GaSnO3 (P-31m), on the lattice of AlSnO3 / vdW-DF3-opt1 / m_e*: 0.26 m_0
Ru4Co2PdNi (Amm2) / DFT (r2SCAN) (remark: doubtful) / atomic volume: 13 Å3/atom
Nb4GaC2 (R-3m), uniaxial [11-20] strain of -2% / hybrid DFT (HSE06) / theoretical VBM–CBM gap: 0.0 eV
cubic CsPbF3 (Pm-3m) / PBEsol+D3 / theoretical minimum vertical band gap: 2.433 eV
Au8Zn2Cd (C2/m) / WC / theoretical VBM–CBM gap: 0.0 eV
LiCoO2 (P6_3/mmc) / DFT (r2SCAN) / atomic volume: 8 Å3/atom; vs observed: LiCoO2 (R-3m): volume = 8.04 Å³/atom (298 K, diffraction)
CsRbSn2O3 (R-3m) / DFT-PBEsol / E_form: -1.5 eV/atom
CrFe2Cu (I4/mmm) / MACE-MPA-0 (machine-learned potential) (remark: without LO-TO splitting) / maximum zone-center phonon frequency (no LO-TO splitting): 263 cm⁻¹